{"compound": "(010) Mn2TiSe4 surface", "space_group": "Cm", "system": "t_film = 5.2 Å", "method": "HSE06", "remark": "doubtful: the cells may be in different spin or electronic states, so their differences needn't come from the stated change", "largest spin moment on one atom [μB]": 4.470}
{"compound": "Ag2CO3", "space_group": "P21/m", "system": "Ru substituting for Ag, 1 in 12", "method": "r²SCAN", "remark": "doubtful: differences from other cells or methods may come from unequal k-meshes, smearings or other settings", "largest spin moment on one atom [μB]": 1.903}
{"compound": "Cs2LiFeCl6", "system": "(110)-oriented film, ~14 Å thick", "method": "TASK", "remark": "not the ground state", "largest spin moment on one atom [μB]": 4.135}
{"compound": "Mn3Rh2Se8", "space_group": "C2/m", "method": "TM", "remark": "not the ground state", "largest spin moment on one atom [μB]": 4.251}
{"compound": "MoO2Cl2", "space_group": "Cc", "system": "neutral molybdenum self-interstitial, 30-atom host supercell", "method": "rVV10", "remark": "doubtful: the result may have an error that comes from the set-up or the analysis", "largest spin moment on one atom [μB]": 1.789}
{"compound": "SnSi5C6", "space_group": "Pmm2", "system": "neutral C vacancy (site 1 of 4), 72-atom cell", "method": "LDA", "largest spin moment on one atom [μB]": 0.000}
{"compound": "spinel GeCu2O4", "space_group": "I41/amd", "measured": "ordered moment 0.89 μB (for Cu, 2 K, neutron powder diffraction)", "method": "PBEsol", "remark": "doubtful: it relaxed to a cell whose proportions differ from the given one's by over 8%", "largest spin moment on one atom [μB]": 0.549}
{"compound": "(100) Sr2CoPtO6 surface", "space_group": "I4/m", "system": "t_film = 5.2 Å", "method": "HSE06", "largest spin moment on one atom [μB]": 2.235}